Simulation summary

## AlCdCl<sub>4</sub> (space group P-1, no. 2)
HSE06+D3 results
volume per atom: 26.7 Å3/atom

## Zn<sub>2</sub>Pd<sub>2</sub>Ba (space group I4/mmm, no. 139)
r²SCAN results
volume per atom: 21.2 Å3/atom

## Cu<sub>2</sub>Pt<sub>4</sub>Rh<sub>3</sub> (space group C2/m, no. 12)
r2SCAN+rVV10 results
volume per atom: 13.9 Å3/atom

## B2 AlSc (space group Pm-3m, no. 221)
PBEsol results
volume per atom: 18.7 Å3/atom

## RhTe<sub>3</sub> (space group C2/m, no. 12)
r2SCAN+D4 results
volume per atom: 26.9 Å3/atom

## Si2P4O3F2 (space group C2)
r2SCAN+rVV10 results
volume per atom: 18.4 Å3/atom

## L12 ZnPt<sub>3</sub>
r²SCAN results
volume per atom: 14.9 Å3/atom
measured: volume 14.75 Å³/atom (diffraction)

## In<sub>2</sub>SiS<sub>3</sub> (space group P-1, no. 2)
r2SCAN+rVV10 results
volume per atom: 25.1 Å3/atom

## gamma-Nb4N3 (space group I4/mmm)
r²SCAN results
volume per atom: 11.9 Å3/atom

## PbCaSr (space group Pnma, no. 62)
r2SCAN+rVV10 results
volume per atom: 35.1 Å3/atom
measured: volume 35.84 Å³/atom (diffraction)

## Au<sub>4</sub>ThCs (space group P6/mmm, no. 191)
r²SCAN results
volume per atom: 29.2 Å3/atom

## η-Mn<sub>3</sub>N<sub>2</sub>
r²SCAN results
volume per atom: 10.6 Å3/atom